Within rev-vdW-DF2, TiIrO4 (Cmmm) is found to have a density of states within about 0.2 eV of the Fermi energy of 0.358 states/eV per atom.

Within HSE06@PBE, a neutral O vacancy (site 2 of 6) in La3YO6 (P3m1) (30-atom cell) is found to have a calculated maximum bandgap in the neighbourhood of the Fermi energy of 4.075 eV and a calculated HOMO-LUMO gap of 1.483 eV.

An In_W center in WMoTe4 (P-6m2) (1 of 4 replaced) was studied in rev-vdW-DF2, where its unit-cell edge length a equals 3.555 Å, its cell length c equals 14.53 Å, its average distance from the impurity site to the 6 nearest atoms equals 2.962 Å and its volume change per atom equals 3.896 %.

Within HSE, Sb4Se3Te3(010) (C2/m) (film 4.2 angstroms in thickness) is found to have a calculated Eg (direct) of 2.106 eV.

A Ge_i^0 center in SiGe (P1) (supercell of 48 atoms, under germanium-rich conditions) was studied in r²SCAN (remark: doubtful), where its defect formation enthalpy ΔHf equals 4.36 eV.

Within GGA-PBEsol, the (001) surface of Mn2Fe3 (C2/m) (8.8 Å film) is found to have a mean nearest-neighbor separation of 2.390 Å, an extent of the slab's atomic coordinates along the surface normal of 8.014 Å and a shortest nearest-neighbor distance of 2.361 Å.

A Bi_Ge center in GeSi2 (P-3m1) (biaxial ε∥ = +1% in (0001) ({111} in cubic indices), 1/8 substitution) was studied in r²SCAN (remark: doubtful), where its cell spin magnetic moment equals 0.271 μ_B and its max. atomic spin moment ms equals 0.011 μ_B.

Within r²SCAN, GeSiO4(110) (C222_1) (film 15.2 angstroms in thickness) is found to have an E_vac − E_CBM of 3.86 eV.

Within LDA, ZnSiO3(100) (C2/m) (film 11.8 angstroms in thickness) is found to have an ionization energy of 6.81 eV.

A Ge_Si center in FeSi-type RuSi (P2_13) (1 of 16 replaced) was studied in r²SCAN, where its unit-cell edge length a equals 4.719 Å, its average distance from the impurity site to the 13 nearest atoms equals 2.741 Å and its volume change per atom equals 0.603 %.

Within WC, an Al_In^0 center in InScAlN3 (P3m1) (relative to the pure elements, supercell of 24 atoms) (remark: doubtful: it includes the strain energy of another functional's geometry) is found to have a defect formation enthalpy ΔHf of -2.59 eV.

Within PBEsol+D3, a freestanding sheet of HgSnSe3 (P3m1) (1 ML) is found to have a density of states within about 0.2 eV of the Fermi energy of 0.364 states/eV per atom.

Within vdW-DF-C09, Cu substituting for Ni in NiB (Cmcm) (25% Cu) is found to have a density of states within about 0.4 eV of the Fermi energy of 0.390 states/eV per atom.

A neutral O vacancy in Al3GaO6 (R-3) (40-atom cell, from the pure elements) was studied in MACE-MPA-0 (machine-learned potential), where its defect formation enthalpy ΔHf equals 6.39 eV.

ZrNi4As2 (P4_2/mnm) was studied in GGA-PBEsol, where its heat of formation equals -0.61 eV per atom.

MgZnSSe(11-20) (R3m) (film 6.0 angstroms in thickness) was studied in GGA-PBEsol, where its ionization energy equals 5.90 eV.

An Au_Ag center (next to 9 Ag and 3 In) in Ag3In (P-6m2) (16.7% Au substitution) was studied in PBE+D3 (remark: doubtful), where its density of states within about 0.4 eV of the Fermi energy equals 0.277 states/eV per atom.

RuB2(100) (Pmmn) (film 7.1 angstroms in thickness) was studied in GGA-PBEsol, where its density of states within about 0.2 eV of the Fermi energy equals 0.294 states/eV per atom.

hcp Hf(10-10) (film 21.9 angstroms in thickness) was studied in r²SCAN, where its E_surf equals 2.09 J/m^2.

Within LDA, a Va_Ge^0 center (site 1 of 2) in Ge3SiO8 (P2/m) (calculated in a cell of 48 atoms) (remark: doubtful: the moment doesn't fit the electron count, so bands are partly filled on this k-mesh) is found to have a cell spin magnetic moment of 2.931 μ_B and a max. atomic spin moment ms of 0.347 μ_B.

Within vdW-DF-cx, the (111) surface of Cu2O (Pn-3m) (7.3 Å film) is found to have an ionization energy of 4.95 eV. In the lab, it shows an ionisation energy of 5.54 eV (cuprite, simple cubic, (111) face, 300 K, photoemission with 6 eV laser light).

Within PET-MAD-S 1.6 (machine-learned potential), a Zn_Pt^0 center in L12 Pt3Zn (supercell of 32 atoms, under platinum-rich conditions) is found to have a defect formation enthalpy ΔHf of 0.86 eV.

Mg2AsI(11-20) (R3m) (film 8.8 angstroms in thickness) was studied in HSE06@PBE, where its ionization energy equals 5.57 eV.

IrNiSi4 (R-3m) was studied in MACE-MPA-0 (machine-learned potential), where its average volume per atom equals 14.6 Å³/atom.

Within LAK, Pd2Au3Cu2Si3 (P2/m) is found to have a calculated Eg of 0.00 eV.

Within GGA-PBE, ZnSnO3 (C2/m) is found to have a shortest nearest-neighbor distance of 1.935 Å.

A neutral Si interstitial in GeSi5N8 (Pm) (28-atom cell, from the pure elements) was studied in PET-OMat-S (machine-learned potential), where its defect formation enthalpy ΔHf equals 5.22 eV.

A freestanding sheet of PtS2 (P-3m1) (2 monolayers) was studied in HSE, where its ionization energy equals 5.97 eV.

Within r²SCAN, Cd4SeS3 (P-43m) is found to have a highest Gamma-point phonon wavenumber of the calculated cell of 277.8 cm⁻¹ and a ΔH_mix relative to CdS (F-43m) and CdSe (F-43m) of 4.411 meV per atom.

LaCu2Si2(100) (I4/mmm) (film 8.3 angstroms in thickness) was studied in PET-MAD-S 1.6 (machine-learned potential), where its E_surf equals 1.44 J/m^2.

NbNiSi (F-43m) was studied in GGA-PBEsol, where its unit-cell edge length a equals 5.614 Å.

Within r²SCAN, alpha-WB(110) (film 6.6 angstroms in thickness) is found to have an E_surf of 2.36 J/m^2.